Calculated properties

According to rVV10, monoclinic V2MgCl6 (C2/m, monoclinic) (remark: not the ground state) has a net magnetization of 0.67 μB per atom.
At the HSE level, monoclinic V2GaCrO8 (C2/m, monoclinic) shows a net magnetization of 0.25 μB per atom.
At the r²SCAN level, monoclinic CoYK2O4 (Pm, monoclinic) shows a net magnetization of 0.00 μB per atom.
At the GGA-PBEsol level, MgNdCo2P2 (P-3m1) shows a net magnetization of 0.56 μB per atom.
According to HSE, cubic AlCoIrHf (F-43m, cubic) has a net magnetization of 0.25 μB per atom.
At the r²SCAN level, trigonal Ni2Cu3Ru (P3m1, trigonal) shows a net magnetization of 0.34 μB per atom.
According to r2SCAN+SOC, orthorhombic ZnCoEr (Imma, orthorhombic) has a net magnetization of 1.29 μB per atom.
According to GGA-PBEsol, Nb2W3Co4 (P-3m1) (remark: doubtful: this method may have relaxed the cell to another structure than the given one) has a net magnetization of 0.23 μB per atom.
According to r²SCAN, KScMnCl6 (P312) has a net magnetization of 0.56 μB per atom.
At the B3LYP level, NaMnSb (P4/nmm) shows a net magnetization of 0.00 μB per atom.
At the r²SCAN level, monoclinic NiCuBa2O4 (C2/m, monoclinic) (under biaxial strain of -1% in the (001) plane) shows a net magnetization of 0.12 μB per atom.
According to HSE, L12 Ni3Cr (uniaxial strain ∥ [001]: +2%, transverse dimensions constant) has a net magnetization of 1.32 μB per atom.
At the mBEEF level, trigonal Mn2SiMoC4 (P3m1, trigonal) shows a net magnetization of 0.79 μB per atom.
At the GGA-PBEsol level, trigonal Bi2Eu3 (P-3m1, trigonal) shows a net magnetization of 4.20 μB per atom.
At the GGA-PBEsol level, tetragonal EuLaPo2 (P4/mmm, tetragonal) shows a net magnetization of 1.76 μB per atom.
According to GGA-PBEsol, triclinic FeInF6 (P-1, triclinic) (uniaxial [11-20] strain of -0.5%) has a net magnetization of 0.00 μB per atom.
According to HSE03, tetragonal FeBa2O2F2 (I4/mmm, tetragonal) (with the lattice vectors of Sr2FeO2F2) has a net magnetization of 0.57 μB per atom.
According to HSE12s, cubic GaCoPdTi (F-43m, cubic) has a net magnetization of 0.47 μB per atom.
According to DFT-LDA, tetragonal Zn3MnN (P4/mmm, tetragonal) has a net magnetization of 0.54 μB per atom.
At the GGA-PBEsol level, TiZr2MoN4 (P3m1) (on the lattice of TiNb2MoN4) shows a net magnetization of 0.04 μB per atom.
At the HSE level, MnGa4 (Im-3m) (+2% biaxial strain in the (111) plane) shows a net magnetization of 0.00 μB per atom.
At the GGA-PBEsol level, orthorhombic CrLiO2 (Cmcm, orthorhombic) shows a net magnetization of 0.00 μB per atom.
According to LDA (VWN), trigonal ordered MoS0.5SeTe0.5 (P3m1, trigonal) (with the lattice vectors of Sn2SSe2Te) has a net magnetization of 0.33 μB per atom.
According to HSE, cubic Co3Mn (Pm-3m, cubic) has a net magnetization of 2.40 μB per atom. When Co0.75Mn0.25 (alloy, Fm-3m) is measured, the saturation moment per atom is 0.5 μB (magnetisation).